1. orthorhombic Ni4B3, (001) in-plane biaxial strain of -2%: r2SCAN meta-GGA density of states within about 0.4 eV of the Fermi level 0.321 states/eV per atom, energy relative to the unstrained cell 9.284 meV/atom, mean in-plane stress, positive in tension -9.182 GPa
2. 2H-WSe2, (0001) biaxial strain, ε∥ = -3.6%, ε⊥ = 0: r2SCAN+D3(BJ)-ATM lowest optical phonon at the zone centre (negative if imaginary) 24.00 cm⁻¹
3. Ba2TiSnO6 in P4/mmm, no. 123: WC (remark: doubtful: it includes the strain energy of another functional's geometry) energy of formation -2.74 eV/atom
4. CuO in Fm-3m: SevenNet-l3i5 (machine-learned potential) shear modulus (Hill average) 36.07 GPa, Young's modulus (Hill average) 101.1 GPa, elastic constant C11 190.9 GPa, elastic constant C12 162.4 GPa, elastic constant C44 65.88 GPa, Poisson's ratio (Hill average) 0.402; vs experiment: CuO (C2/c): shear modulus = 47 GPa (polycrystal, measured elastic data extrapolated to full density), Young's modulus = 125 GPa (polycrystal, measured elastic data extrapolated to full density), Poisson's ratio = 0.31 (polycrystal, measured elastic data extrapolated to full density)
5. SnTiN2 in R-3m: DFT (PBE) density of states within about 0.2 eV of the Fermi level 0.174 states/eV per atom, mean Fermi velocity 2.852 10⁵ m/s
6. WMo2VS8 in Imm2, no. 44: PBE+D3(BJ) volume 17.1 Å³/atom
7. Al4PAs3 in Amm2, no. 38: PBEsol+D3(BJ) energy of formation -0.39 eV/atom
8. antifluorite K2PtCl6 in Fm-3m: HSE06 hybrid DFT calculated band gap 3.24 eV
9. Mn3Cu3ZnAl5 in P4mm, no. 99: DFT (PBEsol) lattice constant a 2.775 Å, lattice constant c 19.80 Å, density 6.053 g/cm³, mean distance to the nearest neighbour 2.555 Å
10. InGaN2 in P-4m2, no. 115, (001) in-plane biaxial strain of +1%: PET-OMAD-S (machine-learned potential) lowest optical phonon at the zone centre (negative if imaginary) 144.2 cm⁻¹
11. InGaAlP3 in P3m1, no. 156: optB88-vdW calculated smallest direct gap 0.769 eV
12. BaCaTi2O6 in P4mm, no. 99: rigid-ion Morse (force field) (remark: doubtful) shear modulus (Hill average) 90.98 GPa, Young's modulus (Hill average) 231.2 GPa, elastic constant C11 247.6 GPa, elastic constant C12 137.1 GPa, elastic constant C13 125.2 GPa, elastic constant C33 243.6 GPa